Calculated properties

Within PW91, 2H-SiGe (under uniaxial strain of -1.5% in the [1-100] direction) is found to have a mean atomic volume of 21.8 Å³ per atom.

Within rigid-ion Morse (force field), monoclinic Mg2GeSiO6 (Cc, No. 9) (+1.2% (010) biaxial strain) is found to have a mean atomic volume of 11.8 Å³ per atom.

Within EAM (force field), CoAg2Cu (Ama2) (+2% uniaxial strain along [010]) is found to have a mean atomic volume of 14.7 Å³ per atom.

Within GGA-PBEsol, rhombohedral Cd2Mg3S3Se2 (R3m, No. 160) is found to have a mean atomic volume of 24.9 Å³ per atom.

Within MACE-MPA-0 (machine-learned potential), tetragonal Ti2HfC3 (I4/mmm, No. 139) is found to have a mean atomic volume of 11.1 Å³ per atom.

orthorhombic MgZn3O4 (Pmc21, No. 26) (Pmc21 ordering, 33% unlike pairs) was studied in SevenNet-0 (machine-learned potential), where its mean atomic volume equals 12.4 Å³ per atom.

rhombohedral Sn2O3H2 (R-3, No. 148) was studied in r2SCAN+D3(BJ) (remark: doubtful: the cells may differ in a second way, such as a distortion that only some of them made, so their differences needn't come from the stated change), where its mean atomic volume equals 13.0 Å³ per atom.

Within rev-vdW-DF2, B2 cobalt aluminide (Pm-3m, No. 221) is found to have a mean atomic volume of 11.4 Å³ per atom.

Within MACE-MPA-0 (machine-learned potential), rhombohedral HAlO2 (R3m, No. 160) is found to have a mean atomic volume of 8.0 Å³ per atom. As measured, HAlO2 (Pnma) has a volume of 7.38 Å³/atom (diffraction).

trigonal Cd6SeSTe4 (P3, No. 143) was studied in LDA, where its mean atomic volume equals 30.5 Å³ per atom.

ZnSnO2 (P4mm) was studied in MACE-MPA-0+D3(BJ) (machine-learned potential), where its mean atomic volume equals 16.5 Å³ per atom.

trigonal calcium digermanide (CaGe2) (P-3m1, No. 164) was studied in PET-OMat-S (machine-learned potential), where its mean atomic volume equals 23.7 Å³ per atom.

MnFe2Pt4Ni5 (Pmmm) was studied in GGA-PBEsol, where its mean atomic volume equals 12.4 Å³ per atom.

Within PET-OMAD-S (machine-learned potential), rhombohedral Ga3Al2Sb5 (R3m, No. 160) is found to have a mean atomic volume of 28.8 Å³ per atom.

Within GGA-PBEsol, orthorhombic HZO (HfZrO4) (Cmmm, No. 65) (at 4 GPa) is found to have a mean atomic volume of 12.3 Å³ per atom.

Within rigid-ion Morse (force field), orthorhombic Ba3ZrTi2O9 (Pmm2, No. 25) (remark: doubtful) is found to have a mean atomic volume of 13.5 Å³ per atom.

orthorhombic K4NaCrO4 (Pmmn, No. 59) was studied in PBE+U, where its mean atomic volume equals 19.8 Å³ per atom.

AlB7P8 (Imm2) (at 0.5 GPa) was studied in GFN1-xTB (tight binding), where its mean atomic volume equals 16.1 Å³ per atom.

KCoO2 (I-4) (-0.75% biaxial strain in the (001) plane) was studied in PET-OMat-S (machine-learned potential), where its mean atomic volume equals 15.7 Å³ per atom. Experiment gives unstrained KCoO2 (P4/nmm) a volume of 14.36 Å³/atom (diffraction).

Within SevenNet-l3i5 (machine-learned potential), Hf2TiVO8 (P2/m) is found to have a mean atomic volume of 11.6 Å³ per atom.

hcp cobalt (P63/mmc, No. 194) (+1.6% (0001) biaxial strain) was studied in GGA-PBEsol, where its mean atomic volume equals 10.6 Å³ per atom. As measured, unstrained Co (P63/mmc) has a volume of 11.07 Å³/atom (diffraction).

orthorhombic SnGeSi2O8 (Immm, No. 71) (under uniaxial strain of +1% in the [100] direction) was studied in rigid-ion Morse (force field), where its mean atomic volume equals 9.5 Å³ per atom.

cesium silver antimony chloride double perovskite was studied in PET-OMAD-S (machine-learned potential), where its mean atomic volume equals 29.6 Å³ per atom. Experiment gives it a volume of 30.32 Å³/atom (213 K, diffraction).

Within CHGNet 0.3.0 (machine-learned potential), tetragonal La2ScAlO6 (P4/mmm, No. 123) is found to have a mean atomic volume of 12.3 Å³ per atom.